Simulation summary

MGGAC run on La2ScPd4Sb3 (P-4m2), Ag_{Pd} defect (site 2 of 3), doped with 6.25% silver finished: electronic DOS in a window of about ±0.4 eV centered on the Fermi energy = 0.475 states/eV per atom
LDA run on ScSe2(0 0 1) (C2/m), 10.4 Å thick film finished: theoretical band gap = 0.74 eV
r²SCAN run on TiNi5, (010) thin film, around 10 angstroms thick, outermost nickel swapped out for copper finished: electronic DOS in a window of about ±0.2 eV centered on the Fermi energy = 0.802 states/eV per atom
HISS run on Ca2Bi2O7 (Imma), As_{Bi} defect (site 1 of 2), substitution level 1/8 finished: theoretical maximum bandgap in the neighbourhood of the Fermi energy = 2.309 eV, theoretical E_gap (HOMO-LUMO) = 2.309 eV
PBEsol run on CuNb2O6, (100) thin film, ~11 Å thick, indexed on the ordered crystal's axes (remark: not the ground state) finished: CBM depth below vacuum = 5.61 eV
r²SCAN+rVV10 run on CaZn3Ge2 (C2/m), (100) surface, 7.2 Å film finished: work function φ = 3.84 eV
MACE-MPA-0 (machine-learned potential) run on Ti3IrRh2 (P4/mmm) finished: Hill shear modulus = 54.87 GPa, isotropic Young's modulus in the Voigt–Reuss–Hill (VRH) scheme = 150.5 GPa, C11 = 286.2 GPa, C12 = 122.8 GPa, C13 = 163.8 GPa, C33 = 285.5 GPa
HSE12s run on Sr2Au (Pnnm), neutral Sr vacancy, 24-atom cell finished: electronic DOS in a window of about ±0.4 eV centered on the Fermi energy = 0.533 states/eV per atom
r²SCAN run on BaMnF4 (Cmc21) (remark: not the ground state) finished: largest single-site spin moment (m_max) = 4.381 μ_B [observed: ordered moment 4.8 μB (for Mn, neutron diffraction)]
HSE06 run on La2MoO6 (P21/c), vanadium substitutional on Mo, substitution level 1/4 finished: theoretical maximum bandgap in the neighbourhood of the Fermi energy = 2.429 eV, theoretical E_gap (HOMO-LUMO) = 1.001 eV, total spin moment ms of the cell = 1 μ_B, largest single-site spin moment (m_max) = 0.309 μ_B [observed: undoped La2MoO6 (I-42m): band gap 3.65 eV (powder, absorption edge from reflection spectrum)]
SOGGA run on Zr2Co2Al(1 0 0) (P4/mbm), 13.7 Å thick film finished: electronic DOS in a window of about ±0.2 eV centered on the Fermi energy = 0.864 states/eV per atom
PBEsol run on YScCu2 (P4/mmm) finished: V/N = 18.2 Å³ per atom